We ran PBE on hcp copper (under uniaxial strain of +2% in the [11-20] direction) (remark: without LO-TO splitting) and found that its highest zone-center phonon is 239 cm⁻¹.
We ran PET-OMat-S (machine-learned potential) on TaSbO5 in I4mm and found that its volume is 18.9 Å³ per atom.
When LuScTa2O8 in P2 (-0.75% isotropic strain within the (001) plane) is calculated with r²SCANh, the calculated smallest direct gap is 5.609 eV.
We ran SCAN on TiTaCo6 in P4/mmm and found that its density of states within about 0.2 eV of the Fermi level is 0.676 states/eV per atom.
When W2Mo in P-3m1 (+1.5% isotropic strain within the (0001) plane) is calculated with PET-MAD-S 1.6 (machine-learned potential), the energy relative to the unstrained cell is 8.661 meV/atom and the mean in-plane stress, positive in tension is 5.809 GPa.
When Cu9In2Sn in P-3m1 is calculated with WC, the density of states within about 0.4 eV of the Fermi level is 0.276 states/eV per atom.
When Ga5AlAs6 in P3m1 is calculated with GFN1-xTB (tight binding), the volume is 23.7 Å³ per atom.
We ran PBEsol on ordered InP0.2As0.8 in I-4 and found that its formation energy is -0.20 eV per atom.
When Ga2AlAs3 in I-4m2 (+3% uniaxial strain along [110]) is calculated with GW (G0W0@PBE), the calculated band gap is 1.21 eV.
When HgS in P3121 is calculated with optB88-vdW, the volume is 22.0 Å³ per atom. In the lab, it shows a volume of 23.55 Å³/atom (diffraction).
When Sr2MnBiO6 in Fm-3m is calculated with r2SCAN, the magnetic moment is 0.00 μB per atom.
When rutile germanium oxide in P42/mnm is calculated with PBEsol, the lattice constant a is 4.426 Å, the lattice constant c is 2.887 Å, the density is 6.144 g/cm³, the mean distance to the nearest neighbour is 1.885 Å, the shortest distance from O to its first shell of neighbours is 1.885 Å and the longest distance from O to its first shell of neighbours is 1.917 Å. As measured, it has a = 4.403, c = 2.865 Å (rutile) and a density of 6.239 g/cm³ (tetragonal, 298 K).